First-principles data

When L12 NbZn3 [Pm-3m] is calculated with HISS, the volume is 15 Å³ per atom. Experiment gives NbZn3 (Pm-3m) a volume of 15.22 Å³/atom (diffraction).